{"compound": "RbLiSe", "space_group": "P4/nmm", "method": "rev-vdW-DF2", "cell volume per atom [Å³ per atom]": 26.8}
{"compound": "SnCuU", "space_group": "P63/mmc, #194", "system": "+3% (0001) biaxial strain", "method": "DFT-r2SCAN", "cell volume per atom [Å³ per atom]": 20.9}
{"compound": "YScInN3", "space_group": "Imm2", "system": "-0.75% uniaxial strain along [001]", "method": "DFT-PBEsol", "cell volume per atom [Å³ per atom]": 12.7}
{"compound": "Nb3Mo2Cu", "space_group": "P4/mmm", "method": "DFT (LDA)", "cell volume per atom [Å³ per atom]": 15.5}
{"compound": "ZrHfSe10", "space_group": "Amm2, #38", "method": "r²SCAN+rVV10", "cell volume per atom [Å³ per atom]": 26.2}
{"compound": "NiRhRu4", "space_group": "P3m1, #156", "method": "DFT-r2SCAN", "cell volume per atom [Å³ per atom]": 13.1}
{"compound": "Hg2Cd2STe3", "space_group": "P3m1, #156", "system": "+1% (0001) biaxial strain", "method": "r²SCAN+D4+SOC", "cell volume per atom [Å³ per atom]": 32.7}
{"compound": "Ti4Zr2GeAs2", "space_group": "Amm2, #38", "method": "PET-MAD-S 1.6 (machine-learned potential)", "cell volume per atom [Å³ per atom]": 17.7}
{"compound": "LuSF", "space_group": "P4/nmm", "method": "DFT-r2SCAN", "cell volume per atom [Å³ per atom]": 15.3, "expt.": "LuSF (R-3m): volume = 18.72 Å³/atom (diffraction)"}
{"compound": "V6AgSe8", "space_group": "R-3", "method": "DFT-r2SCAN", "cell volume per atom [Å³ per atom]": 19.2}
{"compound": "CrTeBr", "space_group": "C2/m, #12", "method": "rVV10", "cell volume per atom [Å³ per atom]": 26.9}
{"compound": "CdCr2TiO6", "space_group": "R3", "method": "SevenNet-0 (machine-learned potential)", "cell volume per atom [Å³ per atom]": 11.1}
{"compound": "NiAg8", "space_group": "I4/mmm, #139", "system": "+1.5% (001) biaxial strain", "method": "DFT-r2SCAN", "cell volume per atom [Å³ per atom]": 16.6}
{"compound": "Al8P4As3Sb", "space_group": "P3m1", "method": "DFT-r2SCAN", "cell volume per atom [Å³ per atom]": 22.4}
{"compound": "infinite-layer NiLaO2", "system": "at 15 GPa", "method": "MACE-MPA-0 (machine-learned potential)", "cell volume per atom [Å³ per atom]": 12.3}
{"compound": "WV2Ti", "space_group": "Immm, #71", "system": "-1% (100) biaxial strain", "method": "HSE12s", "cell volume per atom [Å³ per atom]": 14.6}